Computed values

K$_2$NaGaP$_2$ (#72), +3% strain along the [010] axis, no transverse cell relaxation; PBE; energy relative to the unstrained structure 2.273 meV/atom; longitudinal stress in uniaxial tension (+) or compression (−) 0.988 GPa
Co$_2$NiPtGe$_2$Si$_2$ (#107); PBE (remark: doubtful: it includes the strain energy of another functional's geometry); formation energy from the elements -0.20 eV per atom
GeSi$_2$N$_4$ (#122); PBEsol (remark: doubtful: it includes the strain energy of another functional's geometry); formation energy from the elements -0.76 eV per atom
cubic potassium niobium oxide; PBEsol (remark: without LO-TO splitting); ω$_{max}$(Γ) 487 1/cm [expt.: highest zone-centre phonon = 826 cm⁻¹ (cubic, 710 K, LO3 mode, IR reflectance)]
HfTiZr2S8 (C222), +3% biaxial strain in the (100) plane; LAK; computed band gap 0.67 eV
body-centered cubic vanadium; PBEsol; average volume per atom 13.1 Å^3/atom [expt.: volume = 13.85 Å³/atom (300 K, diffraction)]
1T-chromium ditelluride (#164); LDA (remark: doubtful: it includes the strain energy of another functional's geometry); formation energy from the elements -0.12 eV per atom
Zn3SiO5 (P4/nmm), +0.5% biaxial strain in the (001) plane; PBE; energy relative to the unstrained structure 0.252 meV/atom; mean biaxial stress (tension positive) 0.951 GPa
Ba$_2$BiTaO$_6$ (#123), under an applied pressure of 7.5 GPa; PBE; computed band gap 0.00 eV [expt.: Ba2BiTaO6 (R-3): band gap = 3.2 eV (film, 40 nm, optical absorption)]
titania (#29), cell parameters taken from ZrO$_2$; PBE (remark: doubtful: the result may have an error that comes from the set-up or the analysis); average Ti-site bond length (7 nearest neighbors) 2.158 Å
27R-silicon carbide (#160), under uniaxial strain of +3.6% in the [1-100] direction; PBEsol; energy relative to the unstrained structure 18.55 meV/atom; longitudinal stress in uniaxial tension (+) or compression (−) 16.05 GPa
BaPd$_2$ (#227), cell parameters taken from CaPd$_2$; PBE (remark: without LO-TO splitting); ω$_{max}$(Γ) 256 1/cm